With r²SCAN, we obtain for Ir2RhCoAl4 in P4/mmm a calculated band gap of 0.00 eV. Calculations on Pb4HgSnTe6 in P-3m1 with LDA+SOC (remark: doubtful: it includes the strain energy of another functional's geometry) yield a formation energy of -0.20 eV/atom. Calculations on GeSb2S2Te2 in R3m (+3% biaxial strain in the (0001) plane, other dimensions held) with LDA yield a calculated band gap of 0.45 eV. With GGA-PBEsol, we obtain for NaAlS2 in I41/amd a density of 2.653 g/cm³, a mean distance to the nearest neighbour of 2.369 Å, a lattice constant a of 5.243 Å, a lattice constant c of 10.39 Å and a mean distance from the Al site to its 6 nearest neighbours of 2.520 Å. Calculations on Al$_2$Sc$_3$YN$_6$ in Pmm2 with GGA-PBE yield a density of 4.473 g/cm³, a mean distance to the nearest neighbour of 2.154 Å, a lattice constant a of 3.125 Å, a lattice constant b of 4.577 Å, a lattice constant c of 9.389 Å and a mean distance from the Al site to its 6 nearest neighbours of 2.178 Å. With GGA-PBE, we obtain for WSnO$_5$ in Pm (at 20 GPa) a lattice constant a of 3.634 Å, a lattice constant b of 3.679 Å, a lattice constant c of 6.278 Å, a density of 7.572 g/cm³, a mean distance to the nearest neighbour of 1.874 Å and a longest distance from O to its first shell of neighbours of 2.096 Å. Calculations on fcc Sn (-1.2% uniaxial strain along [111]) with GGA-PBEsol (remark: doubtful: the k-mesh, or the interpolation on it, may be too coarse) yield an energy relative to the unstrained cell of -0.582 meV/atom and a uniaxial stress, positive in tension of 0.523 GPa. Calculations on h-BN with GW (G₀W₀@LDA) yield a calculated band gap of 4.93 eV. Experiment gives it a band gap of 6.4 eV (hexagonal, approximate). Calculations on GaAl$_3$P$_4$ in P$\bar{4}$3m (+1.6% biaxial strain in the (111) plane) with GW (G₀W₀@PBEsol) yield a calculated smallest direct gap of 2.099 eV. With GGA-PBEsol, we obtain for ZnCaCd$_2$Mg$_2$O$_6$ in Cm (remark: doubtful) a static dielectric constant of 8.6. Calculations on CdIn4As4Se in R3m with MACE-MPA-0 (machine-learned potential) (remark: without LO-TO splitting) yield a highest zone-center phonon of 217 cm-1. Calculations on ZnGeO$_2$ in Cmc2$_1$ with GGA-PBE (remark: doubtful: it includes the strain energy of another functional's geometry) yield a formation energy of -1.14 eV/atom. Calculations on CdZn5SeTe5 in P3m1 with GGA-PBEsol yield a volume of 27.9 Å³/atom. Calculations on Ge$_2$Sb$_2$Te$_5$ in Cm (-2.4% uniaxial strain along [001]) with PET-OMat-S (machine-learned potential) yield an energy relative to the unstrained cell of 3.353 meV/atom and a uniaxial stress, positive in tension of -1.395 GPa. Calculations on GeSi4C4Sn in Imm2 (+2% biaxial strain in the (001) plane) with LDA (remark: doubtful) yield an energy relative to the unstrained cell of 9.252 meV/atom. With PBE+U, we obtain for ZnMgO$_2$ in R3m a calculated smallest direct gap of 1.776 eV. Experiment gives ZnMgO2 (alloy, P63mc) a band gap of 4.5 eV (film).